First-principles data

RbNaMo2O4 [P2/m]
functional: Boltzmann equation in r2SCAN+U
remark: without scattering by spins
lattice thermal conductivity anisotropy κ_max/κ_min at 300 K (r2SCAN+U): 2.3
lattice thermal conductivity along the least conductive direction at 300 K (r2SCAN+U): 1.71 W/(m·K)
orientation-averaged phonon thermal conductivity at T = 300 K from r²SCAN+U Boltzmann transport calculations: 3.12 W/(m·K)

Sn2ZrSe4(110) surface [Pbam, no. 55]
functional: DFT (r2SCAN)
ionization potential (IP): 4.86 eV

GaGeO2N [C2/m, no. 12]
functional: DFT (r2SCAN)
net magnetization: 0.00 μB/atom

DyPdAgZn [F-43m]
functional: DFT-PBEsol
ΔEf: -0.47 eV/atom

Sn4Si2Se3S5 [P1]
functional: r2SCAN+rVV10
ΔEf: -0.57 eV/atom

Cs4Mg3Cl2F8 [Cmce]
functional: DFT (r2SCAN)
average volume per atom: 20.6 Å^3/atom

Ga3ZnON3 [R3m, no. 160]
functional: HSE06 with spin-orbit coupling where it matters, at 300 K
electron density-of-states effective mass (HSE06): 0.21 mₑ

Ti2Nb3Al [P-3m1], (01-11) surface
functional: DFT (r2SCAN)
vacuum work function: 3.75 eV

NbP [I41md, no. 109]
functional: DFT (r2SCAN)
width of the energy window where the principal components of Re ε differ in sign: 0.00 eV
chroma in the L*a*b* color space: 4
CIELAB L*: 76
a*: 1
b*: 4
solar absorptance αs (flat surface): 49 %

CuBiOTe [P4/nmm, no. 129]
functional: DFT (r2SCAN)
average volume per atom: 19.6 Å^3/atom

Ru2LaSrO6(120) surface [Pmn21, no. 31]
functional: DFT (r2SCAN)
surface energy σ: 1.38 J/m²

InNaTe2 [Ibam, no. 72]
functional: r2SCAN+rVV10
average volume per atom: 30.9 Å^3/atom
lab value: InNaTe2 (I4/mcm): volume 31.53 Å³/atom (diffraction)

spinel Ga2ZnO4, carriers: electrons
functional: PBEsol, with the gap widened to HSE06's
ε∞ (scissor-corrected to the HSE06 gap): 3.7
static dielectric constant with the band gap corrected to the HSE06 value: 10.7

Cr2TeO6 [P42/mnm, no. 136]
functional: r2SCAN+U
average volume per atom: 10.4 Å^3/atom
lab value: volume 10.35 Å³/atom (diffraction)

Ni2ZnSeO6 [Cm, no. 8]
functional: r2SCAN+U
D_calc: 5.39 g/cm3

SnBiLiS4 [P4/nnc, no. 126]
functional: hybrid DFT (HSE06)
computed energy gap: 2.18 eV

MgPdO3 [P21/c]
functional: r2SCAN+rVV10
computed energy gap: 1.70 eV

orpiment (As2S3) [P21/c]
functional: HSE06, with r2SCAN's spin-orbit correction
computed band gap energy Eg of the photodiode material: 2.72 eV

Pb(CN)I [P3m1]
functional: optB86b-vdW
average volume per atom: 28.9 Å^3/atom

AlSbO4 [I41md, no. 109], temperature: 300
functional: DFT (r2SCAN)
maximum directional lattice thermal conductivity at 300 K from the Boltzmann transport equation with r2SCAN: 31.20 W/(m·K)
lattice contribution to the thermal conductivity at 300 K (directional average, single isotope per element, r2SCAN + BTE): 28.76 W/(m·K)
four-phonon scattering rate of heat-carrying phonons normalized to their total rate at 300 K (Boltzmann equation, r2SCAN functional): 1.9 %
thermal-conductivity-weighted median phonon mean free path at 300 K from r2SCAN BTE calculations: 81.1 nm
κph,a (300 K, r2SCAN BTE): 27.23 W/(m·K)
κL along b at 300 K (r2SCAN, phonon BTE): 27.23 W/(m·K)

L12 Al3Sc
functional: G0W0@r2SCAN
hot-electron lifetime at 2 eV (G0W0): 11.0 fs
electron λ_inel (2 eV, G₀W₀): 5.6 nm
electron λ_inel (5 eV, G₀W₀): 1.1 nm
quasihole lifetime at 2 eV from one-shot GW: 10.1 fs
hole λ_inel (2 eV, G₀W₀): 7.6 nm

Th10Ga5Pd17O18 [I4/mmm, no. 139]
functional: DFT (r2SCAN)
ΔEf: -2.49 eV/atom

Sn3CdGeTe3Se2 [P3m1, no. 156]
functional: r2SCANh
computed minimum direct energy gap: 0.49 eV
computed Eg (with SOC): 0.33 eV
D_calc: 5.91 g/cm3
energy relative to competing phases: 54 meV/atom

Co21Ti2B6 [Fm-3m, no. 225]
functional: DFT (r2SCAN)
average volume per atom: 9.7 Å^3/atom